Simulation summary

crystal  symmetry  system  functional  result  experimental value
TlI2  P-3m1  -  r2SCAN+rVV10  volume per atom 38.6 Å³ per atom  -
CoThB$_4$  No. 123  -  DFT (r2SCAN)  smallest principal value of the plasma frequency tensor 2.67 eV; plasma frequency maximized over polarization directions 4.57 eV; root mean square Fermi velocity 4.61 10⁵ m/s; resistivity × mean free path (ρλ) 14.5 10⁻¹⁶ Ω m²; resistivity–mean free path product along the most favorable axis 11.8 10⁻¹⁶ Ω m²; ρλ figure of merit along the least favorable axis 27.2 10⁻¹⁶ Ω m²  -
MnLi$_2$TeSe  No. 24  transition: Néel  r2SCAN fit to orders, Monte Carlo  Néel temperature from energy mapping 200 K  -
chalcopyrite copper aluminum diselenide  -  -  r2SCAN+rVV10  E$_{form}$ -0.74 eV atom⁻¹  -
Mn$_2$Ag$_4$NaCl$_{12}$  No. 10  -  r2SCAN+U+rVV10  ρ$_{calc}$ 3.66 g cm⁻³; energy relative to competing phases 43 meV per atom; density of states at the Fermi level 0.34 per eV per atom  -
Mn$_2$CsF$_6$  No. 74  -  r2SCAN+U  ρ$_{calc}$ 3.97 g cm⁻³; energy relative to competing phases -11 meV per atom  -
BrCl  Cmcm  -  optB86b-vdW  magnetic moment 0.00 μ_B/atom  -
Ra2BaMoO6  C2/m  -  DFT (r2SCAN)  magnetic moment 0.00 μ_B/atom  -
KCrC$_2$O$_6$  No. 148  -  DFT (r2SCAN)  volume per atom 11.9 Å³ per atom  -
TcSrO$_3$  No. 221  -  r2SCAN linear response, Monte Carlo  Néel point calculated by the linear-response method 914 K  Néel temperature 1023 K
magnesium thioaluminate  No. 82  -  hybrid DFT (HSE06)  theoretical energy gap 4.41 eV  MgAl2S4 (Pnma): optical gap 4.33 eV (at 13 K, by optical absorption, on a single crystal)
Sr$_3$AsS$_2$  No. 189  -  HSEsol  theoretical energy gap 1.05 eV  -
PtNa$_2$As  No. 63  -  r2SCAN+rVV10  ρ$_{calc}$ 6.34 g cm⁻³; energy relative to competing phases 33 meV per atom; cohesive energy per atom 3.40 eV atom⁻¹; density of states at the Fermi level 0.52 per eV per atom  -
Be$_2$ScC$_2$  No. 164  -  DFT (r2SCAN)  magnetic moment 0.00 μ_B/atom  -
Al$_4$RhLa  No. 51  spin polarization neglected  DFT (r2SCAN)  ρ$_{calc}$ 5.06 g cm⁻³; cohesive energy per atom 4.69 eV atom⁻¹; density of states at the Fermi level 0.219 per eV per atom  -
Ru$_3$Mn$_2$Bi$_2$O$_{13}$  No. 8  -  DFT (r2SCAN)  largest atom-resolved magnetic moment 3.94 μ_B; magnetisation μ$_{0M}$ 0.00 T; energy of the lowest non-ferromagnetic order relative to the ferromagnetic state -49 meV per magnetic atom  -
RuNF$_2$  No. 20  -  DFT (r2SCAN)  volume per atom 11.7 Å³ per atom  -
Ni2InRuO6  R3  -  r2SCAN+U  E$_{form}$ -1.37 eV atom⁻¹  -
AlSrH$_3$  No. 11  -  hybrid DFT (HSE06)  magnetic moment 0.00 μ_B/atom  -
gadolinium hexaboride  No. 221  -  DFT (PBE)  magnetic moment 0.00 μ_B/atom  -
PdBrCl  No. 12  -  r2SCAN+rVV10  ρ$_{calc}$ 4.96 g cm⁻³; energy relative to competing phases 40 meV per atom; cohesive energy per atom 2.93 eV atom⁻¹  -
rock salt strontium oxide  No. 225  -  PBE0  theoretical energy gap 5.53 eV  band gap 5.8 eV
Os$_4$PrSi$_2$  No. 136  -  DFT (PBE)  ρ$_{calc}$ 13.98 g cm⁻³; energy relative to competing phases 63 meV per atom; density of states at the Fermi level 0.64 per eV per atom  -
PtK$_2$Br$_5$  No. 63  -  hybrid DFT (HSE06)  theoretical energy gap 0.00 eV  -
Be$_2$YLiF$_8$  No. 119  -  DD-r2SCANH with spin-orbit coupling  theoretical energy gap 14.48 eV  -
MnCuS$_2$  No. 122  -  DFT (r2SCAN)  E$_{form}$ -0.69 eV atom⁻¹  -
Ga$_2$Zn$_2$Hf  No. 65  -  DFT (PBE)  magnetic moment 0.00 μ_B/atom  -
Sn$_2$Rh  No. 225  -  DFT (r2SCAN)  magnetic moment 0.00 μ_B/atom  -
Mn2CrReO6  R3  -  r2SCAN+U  E$_{form}$ -1.97 eV atom⁻¹  -
RuMn$_3$Ba$_2$As$_4$  No. 12  -  DFT (r2SCAN)  volume per atom 22.6 Å³ per atom  -
GdRuGa3  Pm-3m  -  DFT (r2SCAN)  largest atom-resolved magnetic moment 7.08 μ_B; magnitude of the spin polarisation P at the Fermi energy 5 %  -
CoTiO3  R-3  -  PBEsol+DMFT at 600 K, paramagnetic  maximum instantaneous local moment along a single axis (DMFT) 2.88 μ_B; max. long-lived local moment m$_z$ (DMFT, PM phase) 2.9 μ_B  -